Simulation summary

1. NiPdGe (P6̄2m, #189): DFT (r2SCAN) atomic volume 13 Å^3/atom
2. Cs₂Pd₂WS₄ (C222, #21): r²SCAN+rVV10 atomic volume 25 Å^3/atom
3. LiHgBS3 (P-6c2): r²SCAN+rVV10 atomic volume 19 Å^3/atom
4. Ga₂Si₂O₇ (C2/m, #12): hybrid DFT (HSE06) atomic volume 10 Å^3/atom
5. HfTiIr₂As₂ (R3m, #160): r²SCAN+rVV10 atomic volume 18 Å^3/atom
6. RaSr₂ (P6₃/mmc, #194): DFT (r2SCAN) atomic volume 66 Å^3/atom
7. rhombohedral Sb2Te3 (R-3m): rev-vdW-DF2 atomic volume 33 Å^3/atom [lab value: volume = 31.97 Å³/atom (302 K, diffraction)]
8. BaHg₂Tl₇ (P4/mmm, #123): r²SCAN+rVV10 atomic volume 29 Å^3/atom
9. InNb₆Se₂S₆ (P3̄, #147): r²SCAN+rVV10 atomic volume 19 Å^3/atom
10. Mg₂ZnTeO₆ (R3, #146): hybrid DFT (HSE06) atomic volume 11 Å^3/atom
11. BaPb₂Sb₂ (R3m, #160): r²SCAN+rVV10 atomic volume 37 Å^3/atom
12. AcThP2 (R-3m): DFT (r2SCAN) atomic volume 28 Å^3/atom